Simulation summary

Formula & Symmetry & Case & Functional & Volume [Å^3/atom] & measured \\
\hline
Ni6GeSi5 & Pmm2, #25 & biaxially strained by -2.4% in the (001) plane & PET-OMat-S (machine-learned potential) & 11.5 & - \\
LuAgSe2 & P212121, #19 & ε_[100] = +1.2%, uniaxial & DFT-r2SCAN & 24.1 & - \\
WS3 & Pm-3m & +2.4% biaxial strain in the (111) plane & rev-vdW-DF2 & 25.8 & - \\
VOF3 & P41, #76 & - & PBE+D3(BJ) & 12.8 & VOF3 (P21/c): volume 13.02 Å³/atom (183 K, diffraction) \\
Sr2MgSn2O7 & P-421m, #113 & - & SevenNet-0 (machine-learned potential) & 17.2 & - \\
WTa3Se5Te3 & P3m1, #156 & - & rVV10 & 24.4 & - \\
KNa3In2Al2 & P-4m2 & +0.5% uniaxial strain along [110] & MACE-MPA-0 (machine-learned potential) & 25.3 & - \\
HfSe2 & P63/mmc, #194 & - & DFT (LDA) & 23.5 & - \\
rock-salt BaS & Fm-3m & +0.5% biaxial strain in the (001) plane & SevenNet-l3i5 (machine-learned potential) & 33.9 & unstrained BaS (Fm-3m): volume 32.58 Å³/atom (diffraction) \\
BaCaTi2O6 & Amm2, #38 & - & DFT-PBE & 12.7 & - \\
Zn2STe & P3m1, #156 & - & revPBE+U & 24.7 & - \\
Zn6WO8 & Fm-3m, #225 & - & SevenNet-l3i5 (machine-learned potential) & 11.1 & - \\